Simulation summary

1. cobalt distannide (I4/mcm), under uniaxial strain of +2.4% in the [100] direction: PET-OMat-S (machine-learned potential) mean atomic volume 19 Å³/atom; vs observed: unstrained CoSn2 (I4/mcm): volume = 18.42 Å³/atom (diffraction)
2. B$_{2}$PSb (C2/m): r2SCAN meta-GGA mean atomic volume 13 Å³/atom
3. Ga3AlP2Sb2 (R3m), -1.2% uniaxial strain along [11-20]: PET-OMAD-S (machine-learned potential) mean atomic volume 24 Å³/atom
4. titanium monosulfide (Cmcm): HSE06 hybrid DFT mean atomic volume 14 Å³/atom; vs observed: TiS (R-3m): volume = 14.86 Å³/atom (diffraction)
5. CuPt-ordered InAlP$_{2}$ (R3m), under 1.5 GPa pressure: PET-OMat-S (machine-learned potential) mean atomic volume 23 Å³/atom
6. Nb5Ni (Cmmm), at 5 GPa: PET-MAD-S 1.6 (machine-learned potential) mean atomic volume 16 Å³/atom; vs observed: Nb5Ni (Fd-3m) at ambient pressure: volume = 16.44 Å³/atom (diffraction)
7. Pd$_{5}$Pt (P4/mmm): EAM (force field) mean atomic volume 15 Å³/atom
8. Ca$_{2}$PtCu$_{3}$ (R-3m): r2SCAN meta-GGA mean atomic volume 17 Å³/atom